Computed values

## Cu2In (Cmcm), at 2 GPa
HISS results
calculated electronic band gap: 0.0 eV

## AgTi5 (P-6m2, No. 187)
PBEsol results
calculated electronic band gap: 0.0 eV

## MoSSe (Cm)
HSE06+D3(BJ) results
calculated electronic band gap: 1.2 eV
experiment: MoSSe (P3m1): optical gap = 1.78 eV (film, 1 layer, 0 K, photoluminescence of the neutral exciton)

## Cu2O (Pn-3m)
optB88-vdW results
calculated electronic band gap: 0.6 eV
experiment: band gap = 2.0 eV (0 K)

## Hf2Ti3NbN6 (P-6m2)
LDA results
calculated electronic band gap: 0.0 eV

## Xe (P63/mmc, No. 194), external pressure of 3 GPa
sX-LDA results
calculated electronic band gap: 7.2 eV
experiment: Xe (fcc, Fm-3m) at ambient pressure: band gap = 9.3 eV

## Ti2AlN MAX phase, +1.12% shear, axes [0001] and [11-20]
HSE12s results
calculated electronic band gap: 0.0 eV
experiment: unstrained Ti2AlN (MAX phase, P63/mmc): band gap = 0 eV (a metal, no gap)

## Na2CN2 (C2/m)
r²SCAN0 results
calculated electronic band gap: 5.6 eV

## ordered In0.2Al0.2Ga0.6P0.2As0.8 (Cm, No. 8)
optPBE-vdW results
calculated electronic band gap: 0.6 eV

## MgGeO3 (R32, No. 155)
B3PW91 results
calculated electronic band gap: 5.2 eV
experiment: MgGeO3 (Pbca): optical gap = 5.68 eV (polycrystal, 295 K, diffuse reflectance)

## YHBrI (P63mc), +2% uniaxial strain along [0001]
RS-DDH results
calculated electronic band gap: 4.6 eV

## Tl2AgRhH6 (P-3m1, No. 164)
LAK results
calculated electronic band gap: 1.9 eV